Calculated properties

| crystal | symmetry | case | theory | V/N [A^3/atom] | measured |
|---|---|---|---|---|---|
| hexagonal close-packed magnesium | - | - | GGA-PBEsol | 22.5 | volume = 23.24 Å³/atom (diffraction) |
| wurtzite AlN | P63mc | - | RPBE | 10.7 | volume = 10.43 Å³/atom (diffraction) |
| TiP-type ZrAs | P63/mmc | -1% biaxial strain in the (0001) plane | PET-MAD-S 1.6 (machine-learned potential) | 20.4 | unstrained ZrAs (P63/mmc): volume = 20.16 Å³/atom (diffraction) |
| LaNi2P2 | I4/mmm | - | GGA-PBEsol | 14.9 | volume = 15.47 Å³/atom (diffraction) |